Computed values

At the r²SCAN level, Na₅InO₄ (Pmmn, #59) shows an electron density of states mass of 0.38 m_e, an effective density of conduction states at 300 K of 5.8e+18 per cm³, a distance to the next conduction band of 2.54 eV, a hole mass of 8.4 m_e, a hole density of states mass of 16 m_e and an effective density of valence states at 300 K of 1.5e+21 per cm³.
At the r2SCAN shifted to the HSE06 gap level, Ba₃PtO₄ (I4/mmm, #139) shows a refractive index at long wavelengths of 2.19, an electronic permittivity of 4.78, a refractive index at 589 nm of 2.27, a birefringence at long wavelengths of 0.118, a birefringence at 589 nm of 0.143 and a Abbe number of 18.
At the r²SCAN level, La₄CuGa (P2₁/m, #11) shows a mean Bader charge (La) of 0.80 e, a mean Bader charge (Cu) of -1.54 e and a mean Bader charge (Ga) of -1.68 e.
At the r2SCAN+U+rVV10 level, CuHAsO4·H2O (P-1) shows a calculated band gap of 2.22 eV.
At the r²SCAN level, Hf₂MoAl₃ (R3̄m, #166) shows a nearest neighbours (Al–Al) of 2.63 Å, a nearest neighbours (Mo–Al) of 2.66 Å and a nearest neighbours (Hf–Al) of 3.08 Å.
According to r²SCAN, NiTi₂S₄ (Fd3̄m, #227) has a states at the Fermi level of 0.25 per eV per atom.
According to r2SCAN+U shifted to the HSE06 gap, Cs2RbMnF6 (I4/m) has a refractive index at long wavelengths of 1.51, an electronic permittivity of 2.27, a refractive index at 589 nm of 1.52, a birefringence at long wavelengths of 0.041, a birefringence at 589 nm of 0.044 and a Abbe number of 70.
According to r²SCAN, ScMgCu₂Ga₂ (P3̄m1, #164) has a shear modulus of 51.1 GPa, a Young's modulus of 128 GPa, a Poisson ratio of 0.25, a density of 5.81 g/cm³, a hydrostatic bulk modulus of 81.1 GPa and a universal anisotropy index of 0.55.
According to r²SCAN, Ca₄Pd₃Pt (P4/mmm, #123) has a mean Bader charge (Ca) of 1.34 e, a mean Bader charge (Pd) of -1.25 e and a mean Bader charge (Pt) of -1.63 e.
At the HSE level, HgIBr (Cmc2₁, #36) shows a calculated least direct gap of 2.98 eV, a calculated band gap with spin-orbit coupling of 2.70 eV and a calculated least direct gap with spin-orbit coupling of 2.72 eV. Measurements on HgIBr (alloy, Cmc21) find a band gap of 2.7 eV (approximate absorption edge from UV-vis diffuse reflectance).
According to r²SCAN, SrY₂Zn₆ (P6/mmm, #191) has a bulk modulus of 59 GPa.
According to r²SCAN, SrPd₆Ag₆ (Immm, #71) has an interband ε2 (0.5 eV) of 84, an interband ε2 (0.75 eV) of 48, an interband ε2 (1 eV) of 31, an interband ε2 (1.25 eV) of 19, an interband ε2 (1.5 eV) of 15 and an interband ε2 (2 eV) of 13.